First-principles data

With PET-MAD-S 1.6 (machine-learned potential), we obtain for Al$_2$Ga$_3$As$_5$ in I$\bar{4}$m2 (-2% biaxial strain in the (001) plane) a volume of 22 Å³ per atom.
Calculations on Co$_2$N in Pnnm with hybrid DFT (HSE06) yield a volume of 9 Å³ per atom. In experiments on it, the volume is 9.52 Å³/atom (diffraction).
Calculations on C$_{18}$H$_4$Cl$_4$N$_4$S$_4$ in P$\bar{1}$ (at 2 GPa) with PET-MAD-S 1.6+D3(BJ) (machine-learned potential) yield a volume of 12 Å³ per atom. In experiments on C18H4Cl4N4S4 (P-1) at ambient pressure, the volume is 13.47 Å³/atom (93 K, diffraction).
With r2SCAN+rVV10, we obtain for SbPbF$_7$ in P$\bar{1}$ (at 2 GPa) a volume of 13 Å³ per atom.
Calculations on Pb$_5$In$_7$ in Pmm2 with DFT (r2SCAN) yield a volume of 29 Å³ per atom.
With DFT (r2SCAN), we obtain for CrNb$_5$C$_3$N$_3$ in P3m1 a volume of 11 Å³ per atom.
With rev-vdW-DF2, we obtain for AgTe2O5 in C2/c (-0.8% biaxial strain in the (001) plane) a volume of 15 Å³ per atom.
Calculations on beta-Ni$_4$Mo with DFT (r2SCAN) yield a volume of 11 Å³ per atom. In the lab, it shows a volume of 11.66 Å³/atom (diffraction).
With rVV10, we obtain for 1T-NbSe2 in P-3m1 a volume of 23 Å³ per atom. In the lab, NbSe2 (P-6m2) shows a volume of 21.56 Å³/atom (diffraction).
With HISS, we obtain for RhCo3Ni2Al6 in I4/mmm (remark: doubtful) a volume of 12 Å³ per atom.
Calculations on MgAu2SiSe4 in I-42m with hybrid DFT (HSE06) yield a volume of 25 Å³ per atom.
Calculations on GaAlSc$_6$O$_2$ in Fmmm (-1.5% uniaxial strain along [010]) with MACE-MPA-0 (machine-learned potential) yield a volume of 17 Å³ per atom.
Calculations on cubic SrNbSe3 in Pm-3m, cubic with BLYP yield a volume of 28 Å³ per atom.
With SCAN+rVV10, we obtain for Sn$_2$STe in R$\bar{3}$m a volume of 28 Å³ per atom.
With hybrid DFT (HSE06), we obtain for LuNaTe$_2$ in R$\bar{3}$m a volume of 31 Å³ per atom.
Calculations on rhombohedral KHgN3O6 in R3, rhombohedral with DFT (r2SCAN) yield a volume of 14 Å³ per atom.
Calculations on Pt$_5$ScSb in P4/mmm (+2.4% uniaxial strain along [100]) with PET-OMat-S (machine-learned potential) yield a volume of 18 Å³ per atom.
Calculations on AgV$_2$O$_6$ in P$\bar{1}$ with PET-OMat-S (machine-learned potential) yield a volume of 15 Å³ per atom.
Calculations on Al$_2$SnGeP$_4$ in Amm2 (Amm2 order with 100% unlike pairs) with DFT (r2SCAN) yield a volume of 21 Å³ per atom.
With hybrid DFT (HSE06), we obtain for Sn$_4$CuPt$_3$Ba$_2$ in P$\bar{4}$m2 a volume of 24 Å³ per atom.
Calculations on MnNb$_3$ in P4/nmm with DFT-PBEsol (remark: not the ground state) yield a volume of 16 Å³ per atom.
With r2SCAN+D4+SOC, we obtain for InMg$_6$Ba$_2$ in P$\bar{3}$m1 a volume of 30 Å³ per atom.
Calculations on Pt$_4$Zr$_3$As$_4$ in I$\bar{4}$2m with HISS yield a volume of 20 Å³ per atom.
With DFT-PBEsol, we obtain for Hg5Se3Te2 in Imm2 (at 1 GPa) a volume of 31 Å³ per atom.